Calculated properties

* Ru5Co2Ni [R-3m]: r2SCAN magnetic moment 0.99 μB/atom
* Ca2CrO3Cl [P4/nmm]: HSE06+D3(BJ) magnetic moment 0.43 μB/atom
* Ti8Co7Ir [I4/mmm], at 4 GPa: PBEsol magnetic moment 0.34 μB/atom
* quadruple perovskite SrCu3Sn4O12: AM05 magnetic moment 0.15 μB/atom
* CrCdO6I [P-31m]: PBEsol (remark: doubtful) magnetic moment 0.12 μB/atom
* Rb2LiNiF6 [Fm-3m]: TASK magnetic moment 0.10 μB/atom
* Cr3AgSe8 [C2/m], spins antiparallel between neighbouring (010) planes: HSE06 magnetic moment 0.00 μB/atom
* CaFeOTe [P21/m], ε_biax = -2% in the (001) plane: HSE06 magnetic moment 0.00 μB/atom
* CrPd6In [P4/mmm]: GAM magnetic moment 0.00 μB/atom
* CrZn3 [I4/mmm], spins antiparallel between neighbouring (110) planes: MS0 magnetic moment 0.00 μB/atom
* CoPt4Ge3 [I4/mmm], on the lattice of CoPt4Cu3: BLYP magnetic moment 0.00 μB/atom
* FeNi2Au [R-3m], +1.5% biaxial strain in the (0001) plane: OFR2 magnetic moment 1.07 μB/atom
* C4H12CuN2O4 [P21/c], at p = 1 GPa: DD-r2SCANH magnetic moment 0.04 μB/atom
* MnAg5 [Cmmm]: LDA magnetic moment 0.69 μB/atom
* PtNi7 [P-6m2], ε_biax = -2.4% in the (0001) plane: r2SCAN+rVV10 magnetic moment 0.65 μB/atom
* calcium manganate (CaMnO3) [Cmcm]: r2SCAN magnetic moment 0.60 μB/atom
* CrTiN2 [Cm]: HSE06 magnetic moment 0.00 μB/atom
* BiNi2GaO6 [R3]: LDA magnetic moment 0.17 μB/atom
* HfZrVS6 [Cm], FM: r2SCAN+D3(BJ) magnetic moment 0.11 μB/atom
* Cs2LiCrH6 [P-3m1]: CAM-B3LYP magnetic moment 0.30 μB/atom
* CrTiCl5 [Immm]: r2SCAN magnetic moment 0.71 μB/atom
* Y3MnAl3Si2 [P-62m]: LDA magnetic moment 0.20 μB/atom
* KCdCrBr6 [P312], ε_biax = +1% in the (0001) plane: HLE17 magnetic moment 0.33 μB/atom
* Lu3IrCo2 [P-3m1], using the Sc3IrCo2 cell parameters: GAM magnetic moment 0.06 μB/atom
* Rb2MoOCl5 [I4mm], +1% biaxial strain in the (110) plane: OFR2 magnetic moment 0.11 μB/atom
* MnNiSi [P63/mmc], at 3 GPa: r2SCAN magnetic moment 1.15 μB/atom [lab value: MnNiSi (Pnma) at ambient pressure: saturation moment per atom 0.8733 μB (saturation magnetization)]
* FeCo15Ni4 [P4/mmm]: MS-B86bl magnetic moment 1.62 μB/atom
* MnFe4Ni3 [C2]: r2SCAN magnetic moment 2.13 μB/atom
* Nb3Mn5Co3Zn [P3m1]: LDA magnetic moment 0.00 μB/atom
* CoCu [R-3m], at p = 10 GPa: PBEsol magnetic moment 0.75 μB/atom
* MnCo3Pt2Ni2 [P-4m2]: r2SCAN magnetic moment 1.44 μB/atom
* CsCl-type cobalt monosilicide [Pm-3m], spins antiparallel between neighbouring (001) planes: HSE06 magnetic moment 0.00 μB/atom